Computed values

Formula	Symmetry	System	expt.	Functional	Remark	Volume per atom [Å³ per atom]
Rb$_{2}$ZrI$_{3}$Br$_{3}$	#166	at 2 gigapascals	-	HSE06	-	36
WTlOCl$_{4}$	#12	-	-	r2SCAN+rVV10	doubtful: the cells may be in different spin or electronic states, so their differences needn't come from the stated change	23
SnTi3S8	R-3m	-	-	r2SCAN+D3(BJ)	-	21
MoPtGa	#65	-1% [100] uniaxial strain	-	HSE06	doubtful: it relaxed to a cell whose proportions differ from the given one's by over 8%	15
eta-AuSn$_{4}$	#68	-	AuSn4 (Aea2): volume = 24.84 Å³/atom (diffraction)	SevenNet-l3i5 (machine-learned potential)	-	26
VPt$_{2}$S$_{2}$Se$_{4}$	#156	NM calculation	-	rev-vdW-DF2	-	20
CuSnGeO$_{5}$	#15	-	-	PBEsol	-	12
K4LiCuAsP	Cm	-	-	HSE06	-	28